Simulation summary

crystal & space group & case & functional & volume [Å³/atom] & experiment \\
\hline
Si & #139 & - & PBE & 14.6 & Si (Fd-3m): volume 20.02 Å³/atom (diffraction) \\
α-Sn & Fd-3m & - & PBEsol & 34.8 & volume 34.19 Å³/atom (diffraction) \\
ZrV2H4 & I41/a & +2.4% biaxial strain in the (110) plane & PBE & 8.6 & - \\
SnSi3Ge4 & #38 & -1.2% isotropic strain within the (001) plane & GFN1-xTB (tight binding) & 23.9 & - \\
In2TeS & #46 & - & PBE & 30.5 & - \\
corundum-type Cr2O3 & - & - & MACE-MPA-0 (machine-learned potential) & 10.3 & volume 9.66 Å³/atom (diffraction) \\
BeSnSi2P4 & I-4 & at 4 GPa & PET-MAD-S 1.6 (machine-learned potential) & 18.5 & - \\
gold tin antimonide (AuSn8Sb) & #21 & +4.5% isotropic strain within the (100) plane & PET-OMAD-S (machine-learned potential) & 27.5 & - \\
HfTe2 & P-3m1 & - & PBE+D3(BJ) & 28.6 & - \\
platinum sulfide (PtS2) & #164 & uniaxial strain ∥ [1-100]: +2% & PBE+D3(BJ) & 17.3 & unstrained PtS2 (P-3m1): volume 18.26 Å³/atom (diffraction) \\
2H-SiC & - & +2.4% isotropic strain within the (10-10) plane & MS2 & 10.8 & unstrained SiC (P63mc): volume 10.34 Å³/atom (diffraction) \\
Ga8Te3Se3S2 & #6 & - & PBE+D3(BJ) & 25.9 & - \\